DFT results

Q: What does DFT (r2SCAN) give for orthorhombic B3 Nb2 (151) (Cmcm)?
A: The work function is 3.93 eV.

Q: What does derived from diffusion Monte Carlo on cohesion (with LDA's fixed nodes) and from the RPA on formation and cohesion (on r2SCAN's orbitals) give for rock-salt CaS (Fm-3m)?
A: The shortfall of the RPA's cohesive energy is 0.24 eV per atom.

Q: What does hybrid DFT (HSE06) give for tetragonal Cd1 Ge2 Mg1 P4 (I4̄)?
A: The calculated band gap is 2.18 eV.

Q: What does Boltzmann equation in r2SCAN give for orthorhombic C1 P1 V3 (Cmcm) (temperature: 300)?
A: The mean width of the phonons, as a share of their frequency, at 300 K by the Boltzmann equation in r2SCAN is 0.82 % and the share of the lattice thermal conductivity that is tunnelling between modes at 300 K by the Boltzmann equation in r2SCAN is 1.30 %.

Task: estimate the DFT (r2SCAN) result for orthorhombic Bi1 Ca1 Li1 (102) (Pnma).
Answer: surface energy 0.65 J/m2

Q: What does a learned potential, quasi-harmonic to first order, on a structure that the potential relaxed and DFT didn't give for orthorhombic B4 Hf1 Ta2 (Immm)?
A: The mean linear thermal expansion at 300 K by a learned potential is 5.0 10⁻⁶/K, the mean linear thermal expansion from 300 to 1000 K by a learned potential is 6.3 10⁻⁶/K, the mean Grüneisen parameter at 300 K by a learned potential is 1.52, the thermal pressure coefficient at 300 K by a learned potential is 4.18 MPa/K, the thermal expansion along a at 300 K by a learned potential is 4.4 10⁻⁶/K and the thermal expansion along b at 300 K by a learned potential is 5.9 10⁻⁶/K.

Q: What does hybrid DFT (HSE06) give for monoclinic S3 Se3 Zr2 (Pm)?
A: The calculated band gap is 1.31 eV.

Experiment gives Y2SiO5 (C2/c) a formation enthalpy of -2868 kJ/mol (high-temperature drop solution calorimetry).
Q: What does DFT (r2SCAN) give for X2-yttrium oxyorthosilicate?
A: The formation energy is -3.66 eV/atom.

Q: What does r2SCAN+rVV10 give for orthorhombic La3 Si1 Te2 (Fddd)?
A: The density is 5.91 g/cm³, the energy above competing phases is -17 meV/atom, the cohesive energy is 5.33 eV/atom and the states at Fermi level is 0.38 per eV per atom.

Q: What does DFT (r2SCAN) give for L10 TiGa (100) (P4/mmm)?
A: The work function is 4.49 eV.

Task: estimate the DFT (r2SCAN) result for hexagonal Ca1 Cu1 P1 (P6₃/mmc).
Answer: volume 18.3 Å³/atom

Q: What does hybrid DFT (HSE06) give for MgMo2O4 (Fd-3m)?
A: The formation energy is -1.98 eV/atom.

Task: estimate the hybrid DFT (HSE06) result for monoclinic Ba4 Fe1 Nb1 O8 (P2₁/c).
Answer: calculated band gap 4.10 eV

Q: What does DFT (r2SCAN) give for TiFePt2 (I4/mmm)?
A: The calculated band gap is 0.00 eV.

Q: What does DFT (r2SCAN) give for monoclinic Ag1 Ga1 Mg1 Se3 (Cc)?
A: The shear modulus is 17 GPa and the Young's modulus is 46 GPa.

As measured, CsZn4P3 (P4/mmm) has a volume of 21.56 Å³/atom (200 K, diffraction).
Q: What does LAK give for CsZn4P3 (P4/mmm)?
A: The volume is 22.3 Å³/atom.

Task: estimate the DFT (r2SCAN) result for V4SiTe4S4 (F-43m) (remark: not an altermagnet, but too close in energy to one to be ranked).
Answer: spin polarisation of a current along its best direction 0.00 %, largest altermagnetic splitting 0.00 eV and mean altermagnetic splitting 0.000 eV

Q: What does r2SCAN+DMFT at 600 K with a fixed double counting, paramagnetic give for orthorhombic Fe1 Ga1 Si1 (Fddd)?
A: The paramagnet's gap by DMFT is 0.0 eV.

Task: estimate the DFT (r2SCAN) result for hexagonal Dy1 Ga1 Zn1 (101̄2) (P6₃/mmc).
Answer: surface energy 1.15 J/m2

Q: What does DFT (r2SCAN) give for orthorhombic Ag₂Se (disilver selenide) (Pnma)?
A: The magnetic moment is 0.00 μB/atom.

Task: estimate the AFQMC on cohesion (with the RPA's size correction) result for tetragonal Cu1 In3 P2 S2 (P4̄m2).
Answer: cohesive energy by AFQMC 3.552 eV per atom and share of the cohesive energy that comes from correlation 46 %

Q: What does r2SCAN with the coupling to phonons give for orthorhombic Al2 Ru3 Si1 (Cmmm)?
A: The Sommerfeld coefficient γ in r2SCAN is 11.42 mJ/(mol K²).

Task: estimate the DFT (r2SCAN) result for cubic Mg1 Rh2 Sb1 (221) (Fm3̄m).
Answer: work function 4.01 eV

Q: What does hybrid DFT (HSE06) give for monoclinic O7 Si2 Ti2 (C2/m)?
A: The bulk modulus in HSE06 is 178.8 GPa, the shear modulus in HSE06 is 75 GPa and the Young's modulus in HSE06 is 198 GPa.

Task: estimate the DFT (r2SCAN) result for monoclinic Ca2 Ga3 Zn1 (Cm).
Answer: density 4.73 g/cm³, energy above competing phases 0 meV/atom, cohesive energy 2.91 eV/atom and states at Fermi level 0.31 per eV per atom

Q: What does DFT (r2SCAN) give for cubic perovskite KUO₃?
A: The density is 6.77 g/cm³, the energy above competing phases is -68 meV/atom and the cohesive energy is 6.17 eV/atom.

Task: estimate the PBEsol+DMFT at 600 K with no U on the anions result for monoclinic Ni5 O6 (C2/m) (double counting: following, bands: pbesol, kelvin: 600).
Answer: magnetic ions' share of the states at the poorer edge of the gap by DMFT, taken as 0 if there is no gap or a wide band sets it 0.00 %

Task: estimate the DFT (r2SCAN) result for monoclinic Co2 Fe13 (C2/m).
Answer: magnetic moment 2.53 μB/atom

Q: What does PBEsol+DMFT at 600 K with a fixed double counting, paramagnetic give for monoclinic Co1 S4 Ti2 (C2/m)?
A: The paramagnet's gap by DMFT is 0.0 eV, the largest instantaneous local moment along one axis by DMFT is 1.77 μB and the lasting local moment by DMFT is 1.40 μB.

Task: estimate the DFT (r2SCAN) result for cubic Ca3 N1 Sb1 (211) (Pm3̄m).
Answer: surface energy 1.07 J/m2

Task: estimate the r2SCAN+rVV10 result for HP-bismuth sesquioxide (101̄0) (P31c).
Answer: surface energy 0.60 J/m2

Q: What does DFT (PBEsol) give for tetragonal Al3 Fe4 Si1 (P4/mmm)?
A: The volume is 11.1 Å³/atom.